DFT results

ordered Mg$_{0.5}$Cd$_{0.5}$Se (R3m) by RPBE => cell volume per atom 29.4 A^3/atom
BaSrHfZrO$_{6}$ (P4/nmm) by r2SCAN+D3(BJ)-ATM => energy difference ΔE with respect to the F$\bar{4}$3m ordered configuration 0.505 meV per atom
ordered GeS$_{0.25}$Se$_{0.75}$ (Pm), uniaxial strain ε = +0.5% along [010] by HSE06@PBE (remark: doubtful: the step to a band edge, which was taken from another method's bands, may not hold here) => calculated electronic band gap 1.31 eV [lab value: GeS0.25Se0.75 (alloy, Pnma): band gap 1.27 eV (nanostructure, diffuse reflectance)]
ordered Ta$_{0.5}$Nb$_{0.5}$Ru (I4/mmm) by LAK => density of states within about 0.2 eV of the Fermi energy 1.012 states/eV per atom, average v$_{F}$ 4.200 10⁵ m/s
MgSnN2 (P3m1) by GGA-PBEsol => formation energy from the elements -0.32 eV/atom
LiCaAgAl (F$\bar{4}$3m), at 10 gigapascals by GGA-PBE => density of states within about 0.2 eV of the Fermi energy 0.525 states/eV per atom, average v$_{F}$ 4.715 10⁵ m/s
ordered Nb$_{0.5}$Ta$_{0.5}$C (R$\bar{3}$m) by PET-OMAD-S (machine-learned potential) => lowest optical-branch frequency at the BZ center (negative for an imaginary mode) 97.67 cm-1
δ-hafnium(III) nitride by r2SCAN meta-GGA => lattice parameter a 4.511 angstrom, density ρ 13.93 g/cm3, nearest-neighbor distance averaged over all atoms 2.256 angstrom, shortest Hf nearest-neighbour distance 2.256 angstrom, longest Hf–X distance (X = first-shell neighbor) 2.256 angstrom [lab value: a = 4.518 Å (fcc), density 13.8 g/cm³]
ThPd2H2 (P6/mmm) by GGA-PBEsol => density of states within about 0.2 eV of the Fermi energy 0.440 states/eV per atom
VSn$_{2}$S$_{6}$ (P$\bar{3}$m1) by HSEsol => maximum spin magnetic moment on a single atom 1.197 μB
La2RuAlO6 (P4/mmm), at 16 GPa by GGA-PBEsol => density of states within about 0.2 eV of the Fermi energy 0.328 states/eV per atom
Sc2InN3 (C2/m), C2/m order with 50% unlike pairs by PET-OMat-S+D3(BJ) (machine-learned potential) => energy measured from that of the C2/m ordering with an unlike-pair fraction of 44% 6.350 meV per atom
monoclinic hafnium(IV) oxide by GGA-PBEsol => cell volume per atom 11.4 A^3/atom [lab value: volume 11.53 Å³/atom (diffraction)]
Al2GaP2As (P3m1), +2% uniaxial strain along [11-20] by MACE-MPA-0+D3(BJ) (machine-learned potential) => cell volume per atom 21.1 A^3/atom
Sn2SiC (Cm), on the lattice of Ge2SiC by r2SCAN meta-GGA => nearest-neighbor distance averaged over all atoms 2.111 angstrom, avg. 1NN shell distance (Sn site) 2.480 angstrom
LuPO4 (P6222) by TPSS => orientationally averaged effective hole mass (harmonic average) 4.023 mₑ
caesium calcium hydride (CsCaH$_{3}$) (Pm$\bar{3}$m) by DFT-LDA => lowest optical-branch frequency at the BZ center (negative for an imaginary mode) 117.4 cm-1, average high-frequency dielectric constant 3.839, polarization-averaged long-wavelength refractive index 1.959, double refraction (n$_{e}$ − n$_{o}$) 0.000
AlB$_{5}$N$_{6}$ (Amm2) by GFN1-xTB (tight binding) (remark: doubtful: it relaxed to a cell whose proportions differ from the given one's by over 8%) => orientationally averaged effective hole mass (harmonic average) 1.802 mₑ
ice VIII (H2O) (I41/amd), +1% biaxial strain in the (001) plane by CHGNet 0.3.0+D3(BJ) (machine-learned potential) => energy difference ΔE with respect to the unstrained lattice 0.219 meV per atom, mean in-plane stress σ$_{∥}$ (positive = tensile) 0.435 GPa
rutile manganous fluoride (P4$_{2}$/mnm) by GGA-PBE => shear sound speed (polycrystalline) 2.663 km/s, Debye temperature (elastic) 374.7 K [lab value: transverse speed of sound 2.76 km/s (rutile, polycrystal), Debye temperature 393 K (from elastic constants)]
CoCuZn₄Hg₄ (Cmm2, #35) by GGA-PBE => cell volume per atom 20.7 A^3/atom
Mg3CdZn4O8 (Pm), +4.5% shear strain between [001] and [010] by GGA-PBEsol (remark: doubtful: the differences between the cells may be largely numerical noise or rounding) => orientationally averaged effective hole mass (harmonic average) 0.736 mₑ
Au2In3Sn (R3m), +0.5% uniaxial strain along [1-100] by GGA-PBEsol => cell volume per atom 23.7 A^3/atom
Hg2STe (Cm) by GGA-PBEsol => formation energy from the elements -0.13 eV/atom
PdNiSi$_{2}$ (Pmc2$_{1}$), constrained to the CoNiSi$_{2}$ lattice by r2SCAN meta-GGA => density of states within about 0.2 eV of the Fermi energy 0.242 states/eV per atom
BaAl$_{4}$ (I4/mmm), biaxially strained by +4.5% in the (001) plane, cell otherwise fixed by r2SCAN meta-GGA => density of states within about 0.2 eV of the Fermi energy 0.299 states/eV per atom, energy difference ΔE with respect to the unstrained lattice 32.02 meV per atom, mean in-plane stress σ$_{∥}$ (positive = tensile) 4.383 GPa
pyrochlore In$_{2}$Mn$_{2}$O$_{7}$, nonmagnetic calculation by GGA-PBEsol => lattice parameter a 9.687 angstrom, density ρ 6.598 g/cm3, nearest-neighbor distance averaged over all atoms 1.921 angstrom [lab value: In2Mn2O7 (cubic pyrochlore, Fd-3m): a = 9.711 Å (300 K, powder XRD)]
Ga$_{6}$PN$_{5}$ (P31m) by GGA-PBEsol => lattice parameter a 5.701 angstrom, cell length c 5.365 angstrom, density ρ 5.711 g/cm3, nearest-neighbor distance averaged over all atoms 1.982 angstrom, shortest P nearest-neighbour distance 2.268 angstrom, longest P–X distance (X = first-shell neighbor) 2.297 angstrom
Ni$_{3}$Fe (P2/m) by r2SCAN meta-GGA (remark: doubtful: it includes the strain energy of another functional's geometry) => formation energy from the elements -0.05 eV/atom
BaPbN$_{2}$C$_{2}$S$_{2}$Cl$_{2}$ (Pm), uniaxial strain ε = -1.6% along [010] by DFT-LDA (remark: doubtful) => orientationally averaged effective hole mass (harmonic average) 0.947 mₑ
CuMgSe$_{2}$ (R3m), uniaxial strain ε = -2% along [0001] by RPBE => density of states within about 0.2 eV of the Fermi energy 0.739 states/eV per atom, average v$_{F}$ 2.993 10⁵ m/s, energy difference ΔE with respect to the unstrained lattice 1.260 meV per atom, σ (uniaxial, tension positive) -0.910 GPa
ordered Mg$_{0.25}$Zn$_{0.75}$O (P3m1), uniaxial strain ε = -2% along [0001] by GGA-PBEsol => lattice parameter a 3.273 angstrom, cell length c 10.16 angstrom, density ρ 5.013 g/cm3, nearest-neighbor distance averaged over all atoms 1.970 angstrom, shortest Mg nearest-neighbour distance 1.961 angstrom, longest Mg–X distance (X = first-shell neighbor) 1.979 angstrom